Calculations on a neutral Co-on-B antisite in Fe7CoB4 [Amm2] (36-atom cell, from the pure elements) with r²SCAN+rVV10 yield a formation energy of 2.1 eV.
With vdW-DF-cx, we obtain for PdNi3GeSi [P3m1] a mean density of states in a window of roughly ±0.2 eV centred on E<sub>F</sub> of 0.561 states/eV per atom.
Calculations on Cs<sub>2</sub>NiCl<sub>5</sub> [I4mm, No. 107] with GGA-PBEsol yield a net spin moment of 0.1 μ_B/atom.
Calculations on a BaCu<sub>2</sub>S<sub>2</sub>(001) slab [Pnma, No. 62] (20.4 Å film) with HSE06 hybrid DFT yield a calculated band-gap energy of 1.8 eV. When bulk BaCu2S2 (α, Pnma) is measured, the band gap is 2.3 eV.
With r2SCAN meta-GGA, we obtain for Cr<sub>Mn</sub> in MnGaGe [P4/nmm, No. 129] (1 in 8) a mean density of states in a window of roughly ±0.4 eV centred on E<sub>F</sub> of 0.354 states/eV per atom, a spin polarization near the Fermi level of 21.32 %, a net μ<sub>spin</sub> per cell of 17.61 μ_B and a maximum local spin moment of 2.661 μ_B.
Calculations on Bi substituting for Te (site 1 of 2) in In4Te2SeS [R3m] (1 in 8) with r²SCAN+D3(BJ) yield a lattice constant a of 4.118 Å, a c-axis lattice parameter of 51.72 Å, a mean distance between the dopant and its 3 nearest neighbours of 2.917 Å and a relative change in volume per atom of -0.173 %.
With HSE06 hybrid DFT, we obtain for SrH2PbO2Br2 [Cm] a calculated minimum direct band gap of 4.260 eV.
With PET-OMat-S (machine-learned potential), we obtain for PtGeSb [P2<sub>1</sub>/c, No. 14] (remark: without LO-TO splitting) a highest phonon wavenumber at q = 0 (without LO–TO splitting) of 251 cm-1.
Calculations on ScPd<sub>2</sub>Ga [P6<sub>3</sub>/mmc, No. 194] with PET-OMat-S (machine-learned potential) yield a bulk modulus of 115 GPa.
With HSE03, we obtain for distrontium zinc disilicate (Sr<sub>2</sub>ZnSi<sub>2</sub>O<sub>7</sub>) [P-42<sub>1</sub>m, No. 113] a calculated width of the largest electronic gap close to E<sub>F</sub> of 5.542 eV and a calculated energy of the lowest unoccupied state relative to the highest occupied state of 5.542 eV.
Calculations on FePt<sub>2</sub> [P6<sub>3</sub>/mmc, No. 194] with GGA-PBEsol yield a net spin moment of 1.3 μ_B/atom.
With GGA-PBEsol, we obtain for the (11-20) surface of NiAuSn6 [R-3] (12.7 Å film) a mean density of states in a window of roughly ±0.2 eV centred on E<sub>F</sub> of 0.462 states/eV per atom.
Calculations on Ba<sub>6</sub>ScPbO<sub>2</sub> [Fm-3m, No. 225] with WC (remark: doubtful: the average over energy may be far from the value at the Fermi level itself, and can even change the other way) yield a mean density of states in a window of roughly ±0.4 eV centred on E<sub>F</sub> of 1.125 states/eV per atom.
Calculations on Br<sub>O</sub> (site 1 of 3) in Sr<sub>2</sub>Cu<sub>3</sub>O<sub>5</sub> [Cmmm, No. 65] (10% Br) with r²SCAN+SOC yield a mean density of states in a window of roughly ±0.4 eV centred on E<sub>F</sub> of 0.176 states/eV per atom.
Calculations on Ta2Mo2CN [P-3m1] with MACE-MPA-0 (machine-learned potential) yield a stiffness matrix element C44 of 38.67 GPa, an isotropic Poisson ratio (VRH) of 0.384, a longitudinal acoustic velocity (polycrystalline average) of 5.525 km/s, a transverse wave speed c<sub>T</sub> in a polycrystalline solid of 2.400 km/s and a Debye temperature from elastic wave velocities of 342.3 K.
Calculations on MoCo8 [I4/mmm] with GGA-PBEsol yield a mean density of states in a window of roughly ±0.2 eV centred on E<sub>F</sub> of 1.255 states/eV per atom, a spin polarization near the Fermi level of -52.68 % and a maximum local spin moment of 1.287 μ_B.
Calculations on FeCo<sub>2</sub>Ni [R3m, No. 160] with PET-OMat-S (machine-learned potential) yield a bulk modulus of 171 GPa.
Calculations on SrAgAl<sub>3</sub>Ga<sub>3</sub> [P4mm, No. 99] with HSE06 hybrid DFT yield a ΔH<sub>f</sub> of -0.2 eV/atom.
Calculations on BaSrUCoO<sub>6</sub> [F-43m, No. 216] with r2SCAN meta-GGA yield a net spin moment of 0.3 μ_B/atom.
With r2SCAN meta-GGA, we obtain for Sb<sub>Sn</sub> in Nb<sub>3</sub>Mo<sub>3</sub>SnGe [R3, No. 146] (1 in 4) a lattice constant a of 7.226 Å, a c-axis lattice parameter of 8.868 Å, a mean distance between the dopant and its 12 nearest neighbours of 2.866 Å and a relative change in volume per atom of -0.103 %.
Calculations on Al<sub>3</sub>Ga<sub>3</sub>PAs<sub>2</sub>Sb<sub>3</sub> [Cm, No. 8] with mBEEF (remark: doubtful: it includes the strain energy of another functional's geometry) yield an energy relative to the composition-weighted average of Ga<sub>6</sub>PAs<sub>2</sub>Sb<sub>3</sub> and Al<sub>6</sub>PAs<sub>2</sub>Sb<sub>3</sub> in their Cm forms of 20.45 meV atom⁻¹.
Calculations on Sb<sub>Nb</sub> (site 1 of 2) in ZrNb<sub>2</sub>VN<sub>4</sub> [Pmm2, No. 25] (12.5% Sb) with r2SCAN meta-GGA yield a mean density of states in a window of roughly ±0.4 eV centred on E<sub>F</sub> of 0.348 states/eV per atom.
With r2SCAN meta-GGA, we obtain for I substituting for Te in Nb5Te4 [I4/m] (1 in 12) (remark: doubtful: the cells may differ in a second way, such as a distortion that only some of them made, so their differences needn't come from the stated change) a lattice constant a of 10.23 Å, a c-axis lattice parameter of 4.157 Å, a mean distance between the dopant and its 6 nearest neighbours of 3.006 Å and a relative change in volume per atom of 8.859 %.
With HSE06 hybrid DFT, we obtain for P<sub>Se</sub> (4-fold site) in Bi<sub>5</sub>Se<sub>8</sub> [F-43m, No. 216] (3.12% P) (remark: doubtful: the average over energy may be far from the value at the Fermi level itself, and can even change the other way) a mean density of states in a window of roughly ±0.4 eV centred on E<sub>F</sub> of 0.209 states/eV per atom.
With TM, we obtain for the (110) surface of monoclinic HfO2 [P21/c] (10.8 Å film) (remark: doubtful: it includes the strain energy of another functional's geometry) a surface energy per unit area of 1.7 J/m².
Calculations on Zr2VCo3 [P63/mmc] with GGA-PBEsol yield a lowest ω<sub>opt</sub>(Γ) (< 0 if imaginary) of 74.72 cm-1.
With HSE06 hybrid DFT, we obtain for Zr<sub>Bi</sub> in YBiO<sub>3</sub> [C2/c, No. 15] (1 in 8) a substitutional energy of -4.1 eV.
Calculations on a BaPd<sub>2</sub>Au(11-20) slab [R-3m, No. 166] (6.9 Å film) with HSE06 hybrid DFT (remark: doubtful: it includes the strain energy of another functional's geometry) yield a surface energy per unit area of 0.8 J/m².
With PET-OMat-S (machine-learned potential), we obtain for Bi<sub>4</sub>MoWO<sub>12</sub> [C2, No. 5] a volume of 14 Å³ per atom.
With HSE06 hybrid DFT, we obtain for a ScAgTe<sub>2</sub>(11-20) slab [R3m, No. 160] (6.3 Å film) a mean nearest-neighbour (NN) spacing of 2.781 Å, a film thickness (nucleus to nucleus) of 4.664 Å and a shortest interatomic distance of 2.715 Å.
With r²SCAN+SOC, we obtain for a MgPtIn(110) slab [F-43m, No. 216] (8.9 Å film) (remark: doubtful: it includes the strain energy of another functional's geometry) a surface energy per unit area of 1.0 J/m².
With r2SCAN meta-GGA, we obtain for perovskite CuSeO3 [Pnma] a maximum local spin moment of 0.656 μ_B. In experiments on CuSeO3 (monoclinic, P21/c), the ordered moment is 0.46 μB (for Cu, 1.5 K, neutron diffraction).